Simulation summary

Ir3Fe2 in R-3m
functional: PBEsol+DMFT
largest long-lived d-shell local moment in the paramagnetic state: 1.938 μB
instantaneous d-shell moment (maximum over sites): 2.476 μB
quasiparticle mass renormalisation: 3.316

PdRbCsSe2 in Imm2
functional: PBEsol
shear sound speed (polycrystalline): 1.512 km/s
Debye temperature from elastic wave velocities: 162.2 K

NaMg2AlSeS3 in Cm
functional: MACE-MPA-0 (machine-learned potential)
E_f: -1.26 eV per atom

BaSn2O3 in Pca21, neutral O vacancy (site 3 of 3), 24-atom cell, from the pure elements
functional: r2SCAN
formation enthalpy: 4.32 eV

Cr3N in P312, neutral Cr vacancy, 24 atoms per supercell
functional: MS1
density of states N(E) averaged over approximately E_F ± 0.4 eV: 0.900 states/eV per atom

GeCr2VSe2S4 in P1
functional: PBEsol
density of states N(E) averaged over approximately E_F ± 0.4 eV: 0.436 states/eV per atom
spin polarization near E_F: 63.74 %
highest spin moment of any atom: 2.614 μB
excess enthalpy over a mechanical mixture of R3 GeCr2VSe6 and R3 GeCr2VS6: 14.30 meV per atom

GaSb in R-3m, (10-11) surface, 11.1 Å film
functional: PBEsol
density of states N(E) averaged over approximately E_F ± 0.2 eV: 0.421 states/eV per atom

Bi3SbSe3Te3 in Cm, neutral F interstitial defect, 30 atoms per supercell
functional: rVV10
remark: doubtful
net spin magnetization integrated over the cell: 0.433 μB
highest spin moment of any atom: 0.056 μB

HfPd3Te7Se in P3m1, P substituting for Te (site 2 of 7), 1 in 21
functional: r2SCAN
density of states N(E) averaged over approximately E_F ± 0.4 eV: 0.413 states/eV per atom

Mn2YPN (100) in Cmcm, 5.4 Å thin film
functional: SOGGA
remark: doubtful: it includes the strain energy of another functional's geometry
γ_surf: 2.32 J/m^2

ordered Ba0.5Sr0.5PdP in P-3m1, P-site S, 1-in-8 replacement
functional: r2SCAN
ΔE_sub: -1.07 eV

ordered Ga0.5Al0.5P0.5Sb0.5 in Pm, P-site N (site 1 of 2), 1-in-8 replacement
functional: r2SCAN
ΔE_sub: 0.87 eV

Ta2TiMgO8 in C2, neutral Ti on the Ta site (8-fold site), 24-atom supercell, referenced to the pure elements
functional: PBEsol
formation enthalpy: 2.43 eV

Al3ZnTi2 in P2/m
functional: PBEsol
density of states N(E) averaged over approximately E_F ± 0.4 eV: 0.514 states/eV per atom

HfNi2Si2 in I4/mmm, Al substituting for Ni, 1 in 10
functional: r2SCAN-L
density of states N(E) averaged over approximately E_F ± 0.4 eV: 0.433 states/eV per atom

hexagonal perovskite Nb4Ba5O15, O-site Se (site 3 of 3), 1-in-15 replacement
functional: r2SCAN
cell parameter a: 6.084 Å
unit-cell edge length c: 12.11 Å
mean separation between the doped site and its nearest neighbour (NN): 2.553 Å
ΔV/V (per-atom volumes): 8.606 %

lanthanum stannate pyrochlore, Sn-site Na, 1-in-8 replacement
functional: r2SCAN+D3(BJ)-ATM
net spin magnetization integrated over the cell: 3 μB
highest spin moment of any atom: 0.366 μB

ZrPdNiSn in F-43m
functional: PBEsol
bulk modulus B: 162 GPa

AlPd (110) in P213, 13.7 Å thin film
functional: MACE-MPA-0 (machine-learned potential)
γ_surf: 1.58 J/m^2

IrLi2Na2O4 (001) in C2/m, 6.0 Å thin film
functional: r2SCAN+rVV10
calculated bandgap: 0.00 eV

ordered CoZnSn0.5Si0.25Ge0.25 in Imm2
functional: MS-B86bl
density of states N(E) averaged over approximately E_F ± 0.4 eV: 0.563 states/eV per atom

Sc5Pt4Ga in P4/mmm, (110) surface, 4.6 Å film
functional: r2SCAN
γ_surf: 1.30 J/m^2

Zn8Ag2Au3Cu in Pm
functional: PBEsol
density of states N(E) averaged over approximately E_F ± 0.4 eV: 0.247 states/eV per atom

HfZrCuSi4 in Cmcm, (001) surface, 9.1 Å film
functional: HSE06
remark: doubtful: it includes the strain energy of another functional's geometry
γ_surf: 1.95 J/m^2

Zn2TlCsSb2 (11-20) in P-3m1, 9.0 Å thin film
functional: vdW-DF3-opt1
E_vac − E_CBM: 2.92 eV

ordered CuIn0.75Al0.25Se2 in P1, In-site Sn (site 3 of 3), 1-in-6 replacement
functional: r2SCAN+D3(BJ)+SOC
remark: doubtful: it includes the strain energy of another functional's geometry
ΔE_sub: 1.41 eV

VZnO3 (001) in P-1, 19.9 Å thin film
functional: PBEsol
E_vac − E_CBM: 4.52 eV

ZnSiO3 in R3m
functional: PBEsol
V/N: 9.5 Å³ per atom
expt.: ZnSiO3 (C2/c): volume 11.05 Å³/atom (diffraction)

AlRh4Y2Ge3 in P-4m2, Rh-site Au (site 1 of 3), dopant: Au, 12.5%
functional: BEEF-vdW
density of states N(E) averaged over approximately E_F ± 0.4 eV: 0.615 states/eV per atom

ordered WVSTe2.5Se0.5 in Cm
functional: SG4
calculated bandgap: 0.00 eV

tavorite-type NiLiSO4F, Li-site Pb, 1-in-4 replacement
functional: r2SCAN+rVV10
remark: doubtful
net spin magnetization integrated over the cell: 0.355 μB
highest spin moment of any atom: 1.640 μB

Nb2AlZrC3 in Cm
functional: PBEsol
aggregate compressional wave velocity V_P: 7.273 km/s
shear sound speed (polycrystalline): 4.109 km/s
Debye temperature from elastic wave velocities: 584.9 K